Computed values

[revPBE] hexagonal TaNb5N6 in #189, biaxially strained by +1.6% in the (0001) plane, cell otherwise fixed: computed band gap = 0.0 eV
[DFT (PBEsol)] trigonal MgCd4ZnS6 in #156, biaxially strained by +2.4% in the (10-10) plane, cell otherwise fixed: computed band gap = 1.2 eV
[GFN1-xTB (tight binding)] cubic ordered InP0.5As0.5 in #216: longitudinal speed of sound in a polycrystal = 4.044 km/s, transverse speed of sound in a polycrystal = 1.875 km/s, elastic Debye temperature = 209.0 K
[DFT (PBE)] monoclinic Mg3As2O8 in #14: energy of formation = -2.0 eV per atom [expt.: Mg3As2O8 (phase not stated): formation enthalpy -3092.8 kJ/mol, or -2.4657 eV/atom (298 K)]
[DFT (PBEsol)] monoclinic ordered Mg0.5CdHg0.5CaO3 in #8: energy of formation = -1.8 eV per atom
[DFT (PBEsol)] monoclinic Ag2HgSiO4 in #7, ε_[010] = +1.6%, uniaxial (remark: doubtful: the gap is so narrow that the bands may be crossed or inverted): computed band gap = 0.0 eV
[DFT (PBEsol)] cubic RuTe2 in #205: volume = 22 Å³ per atom [expt.: volume 21.75 Å³/atom (diffraction)]
[DFT (PBE)] trigonal Mg3MnZn2O6 in #156, ordered, space group P3m1, 25% unlike pairs (remark: not the ground state): net moment = 0.4 μB per atom
[DFT (r2SCAN)] trigonal Hf2TiO6 in #164, P = 20 GPa: volume = 10 Å³ per atom
[PET-OMat-S+D3(BJ) (machine-learned potential)] monoclinic Cd2Ti2P3Cl3 in #12, P = 3 GPa: volume = 19 Å³ per atom
[DFT (PBE)] orthorhombic Ag11CuSn4 in #25, under biaxial strain of +1.2% in the (001) plane: mean in-plane stress, positive in tension = 1.171 GPa
[PET-MAD-S 1.6 (machine-learned potential)] hexagonal LiI in #186, biaxially strained by -2.25% in the (0001) plane, cell otherwise fixed: energy relative to the unstrained cell = 3.206 meV/atom, mean in-plane stress, positive in tension = -0.739 GPa
[DFT-LDA] HfSSe, two-dimensional crystal, -1% equibiaxial in-plane strain: computed band gap = 0.6 eV
[DFT (PBEsol)] rhombohedral ordered ZnSn0.5Ge0.5O3 in #146, under biaxial strain of -0.8% in the (0001) plane: computed band gap = 1.4 eV
[MACE-MPA-0 (machine-learned potential)] cubic LiAgPtSn in #216: energy of formation = -0.4 eV per atom
[DFT (r2SCAN)] w-InN, ε_[1-100] = +1.5%, uniaxial: volume = 16 Å³ per atom [expt.: unstrained InN (P63mc): volume 15.39 Å³/atom (diffraction)]